DFT results

formula & space group & system & lab value & method & remark & result \\
\hline
ordered Mg$_{0.75}$Cd$_{0.25}$O & No. 221 & - & - & PBEsol & - & lattice constant a 4.395 Å \\
ordered Cd$_{0.5}$Zn$_{0.5}$Te & No. 115 & Ag substituting for Cd, doped with 25% silver & - & LDA & - & lattice constant a 4.342 Å; lattice constant c 6.243 Å; mean distance from the doped site to its 4 nearest neighbours 2.683 Å; change in volume per atom -1.924 % \\
Hg2ZnS2Se & P3m1 & - & - & PBE & - & lattice constant a 4.157 Å; lattice constant c 10.35 Å \\
niobium arsenide & No. 109 & - & a = 3.452, c = 11.68 Å (NbAs type) & PBE & - & lattice constant a 3.473 Å; lattice constant c 11.75 Å \\
AgSe & No. 216 & - & - & PBE & - & lattice constant a 5.965 Å \\
CdMnTi2O6 & Pc & In substituting for Cd, 1 in 4 & - & PBEsol & not the ground state & lattice constant a 5.191 Å; lattice constant b 5.361 Å; lattice constant c 9.145 Å; mean distance from the doped site to its 8 nearest neighbours 2.347 Å; change in volume per atom -0.659 % \\
Bi$_2$Mg$_2$Ca & No. 164 & - & a = 4.724, c = 7.651 Å (173 K, diffraction) & PBEsol & - & lattice constant a 4.735 Å; lattice constant c 7.592 Å \\
BiAlO3 & P4mm & - & BiAlO3 (perovskite, R3c): density = 8.201 g/cm³ (from unit-cell volume) & PBEsol & - & lattice constant a 3.630 Å; lattice constant c 4.430 Å; density 8.076 g/cm³; mean distance to the nearest neighbour 1.933 Å; mean distance from Al to its 5 nearest neighbours 1.861 Å \\
PdCo$_3$ & No. 25 & - & - & LDA & - & lattice constant a 2.541 Å; lattice constant b 4.031 Å; lattice constant c 4.381 Å \\
Ga$_2$BP$_3$ & No. 6 & In substituting for Ga (site 4 of 4), substitution level 1/8 & - & PBE & - & lattice constant a 6.448 Å; lattice constant b 3.668 Å; lattice constant c 9.090 Å; mean distance from the doped site to its 4 nearest neighbours 2.448 Å; change in volume per atom 2.442 % \\
Zr$_2$Hf$_2$N$_3$ & No. 160 & - & - & PBE & - & lattice constant a 3.220 Å; lattice constant c 31.95 Å; density 10.09 g/cm³; mean distance to the nearest neighbour 2.264 Å; shortest distance between two atoms 2.237 Å \\
Ge$_5$Si$_9$ & No. 160 & Al substituting for Ge (site 5 of 5), substitution level 1/15 & - & PBEsol & - & lattice constant a 3.895 Å; lattice constant c 66.98 Å; mean distance from the doped site to its 4 nearest neighbours 2.436 Å; change in volume per atom 0.165 % \\
rock salt zirconium carbide & - & Ta substituting for Zr, doped with 25% tantalum & - & PBEsol & - & lattice constant a 4.606 Å; mean distance from the doped site to its 6 nearest neighbours 2.303 Å; change in volume per atom -4.140 % \\
ZnTe & F-43m & - & a = 6.1 Å (300 K), density = 5.72 g/cm³ & PBE & - & lattice constant a 6.180 Å; density 5.431 g/cm³; mean distance to the nearest neighbour 2.676 Å; shortest distance between two atoms 2.676 Å \\
ordered Sn$_{0.0625}$Ge$_{0.8125}$Si$_{0.125}$ & No. 156 & Bi substituting for Ge (site 8 of 13), substitution level 1/39 & - & PBE & - & lattice constant a 4.100 Å; lattice constant c 26.96 Å; mean distance from the doped site to its 4 nearest neighbours 2.803 Å; change in volume per atom 1.827 % \\
SnMn$_2$W & No. 225 & - & a = 6.317 Å (diffraction) & PBE & - & lattice constant a 6.094 Å \\